Task: estimate the RPA@r2SCAN result for intermetallic WPtAg (P4/nmm) (remark: doubtful: it includes the strain energy of another functional's geometry).
Answer: formation energy -0.11 eV atom⁻¹

Q: What does r2SCAN meta-GGA give for Al5NAs4 (Imm2)?
A: The formation energy is -0.65 eV atom⁻¹.

Q: What does DFT-LDA give for MnCo2Sn (Fm-3m)?
A: The electronic density of states near the Fermi level (within about 0.2 eV) is 0.341 states/eV per atom, the Fermi velocity averaged over the Fermi surface is 5.057 10⁵ m/s, the degree of spin polarisation around E<sub>F</sub> is 69.22 % and the largest local magnetic moment (spin contribution) is 3.015 μ_B.
As measured, MnCo2Sn (Fm-3m) has an ordered moment of 3.6 μB (L2_1, for Mn).

Q: What does r2SCAN meta-GGA give for L21 HfCo<sub>2</sub>Ga?
A: The net magnetic moment μ is 0.26 μB/atom.
Experiment gives it a saturation moment per atom of 0.15 μB.